WReS2Te2 in Cm, at 2 GPa; HISS (remark: doubtful: the result may owe much to the strain of another method's geometry); density of states within about 0.4 eV of the Fermi level: 0.110 states/eV per atom
C₁₀H₆Te₂ in P1̄; HSE06+D3; volume: 13 Å³/atom; vs expt.: volume 13.11 Å³/atom (298 K, diffraction)
TlOBr in Pmmn; rev-vdW-DF2; shear modulus (Hill average): 13.95 GPa; Young's modulus (Hill average): 36.02 GPa; Poisson's ratio (Hill average): 0.291
CsCuBr3 in I4/mmm, +2.4% uniaxial strain along [001]; HSE06 hybrid DFT; mean transverse strain: -0.322 %
Cu₃SbTe₄ in C2/m; r2SCAN meta-GGA; density of states within about 0.2 eV of the Fermi level: 0.393 states/eV per atom
CSi₅ in R32, -0.5% equibiaxial strain in (0001); SevenNet-0 (machine-learned potential); volume: 16 Å³/atom
LaMn₂GeSi in I4mm, +1.5% (001) biaxial strain, out-of-plane dimension fixed; MS-PBEl; net moment: 1.4 μB/atom
Co4NiPt4Cu in Cm; HSE12s; net moment: 1.1 μB/atom